DFT (LDA) predicts that CsPbTlCl₆ (space group P312) (remark: doubtful: it relaxed to a cell whose proportions differ from the given one's by over 8%; without LO-TO splitting) has a highest optical phonon frequency at Γ of 246 cm^-1.

GFN1-xTB (tight binding) predicts that 3R-NbSe2 (space group R3m) (remark: doubtful: it relaxed to a cell whose proportions differ from the given one's by over 8%; without LO-TO splitting) has a highest optical phonon frequency at Γ of 269 cm^-1.

DFT-HSE06 gives ZnCdSn₂P₃As (space group P1) (remark: without LO-TO splitting) a highest optical phonon frequency at Γ of 349 cm^-1.

DFT-PBEsol predicts that alpha′-Ga₂S₃ (space group Cc) (uniaxial [010] strain of -1.5%, laterally clamped) (remark: without LO-TO splitting) has a highest optical phonon frequency at Γ of 396 cm^-1. Measurements on unstrained Ga2S3 (Cc) find a highest zone-centre phonon of 407 cm⁻¹ (powder, Raman scattering).

DFT-PBEsol gives Mo₃Cu (space group P2/m) (remark: without LO-TO splitting) a highest optical phonon frequency at Γ of 238 cm^-1.

DFT-r2SCAN gives Hf₂Pd₃Ag (space group P4mm) (-0.5% strain applied along the [001] axis) (remark: without LO-TO splitting) a highest optical phonon frequency at Γ of 188 cm^-1.

MACE-MPA-0 (machine-learned potential) predicts that Si₂Ge₃C (space group Imm2) (remark: without LO-TO splitting) has a highest optical phonon frequency at Γ of 484 cm^-1.

DFT-r2SCAN predicts that CuAu-ordered Ga₀.₅Al₀.₅N (applied [100]–[001] shear of +3.38%) (remark: without LO-TO splitting) has a highest optical phonon frequency at Γ of 715 cm^-1.

PET-OMAD-S (machine-learned potential) gives InBNP (space group R3m) (under an applied pressure of 15 GPa) (remark: without LO-TO splitting) a highest optical phonon frequency at Γ of 1003 cm^-1.

DFT-HSE06 predicts that Cs₂SeI₄ (space group I4/mmm) (biaxial ε∥ = +1.2%, (001) plane) (remark: without LO-TO splitting) has a highest optical phonon frequency at Γ of 137 cm^-1.

DFT-HSE06 gives Ru3CN2 (space group Amm2) (remark: without LO-TO splitting) a highest optical phonon frequency at Γ of 720 cm^-1.

DFT-r2SCAN gives Rb2HfBr4I2 (space group C2/m) (remark: without LO-TO splitting) a highest optical phonon frequency at Γ of 196 cm^-1.

DFT-r2SCAN gives BaCaIrAgN (space group Imma) (biaxial ε∥ = -0.5%, (001) plane) (remark: without LO-TO splitting) a highest optical phonon frequency at Γ of 874 cm^-1.

DFT-r2SCAN gives Na3WO3F3 (space group R3) (-1.2% uniaxial strain along [0001]) (remark: without LO-TO splitting) a highest optical phonon frequency at Γ of 935 cm^-1.

DFT-PBEsol gives Sc₃Cu₄Si₂ (space group P-62m) (remark: without LO-TO splitting) a highest optical phonon frequency at Γ of 371 cm^-1.

DFT-r2SCAN predicts that B1 InSe (remark: without LO-TO splitting) has a highest optical phonon frequency at Γ of 92 cm^-1. In the lab, InSe (γ (3R), R3m) shows a highest zone-centre phonon of 225 cm⁻¹ (single crystal, A1 nonpolar mode, Raman scattering).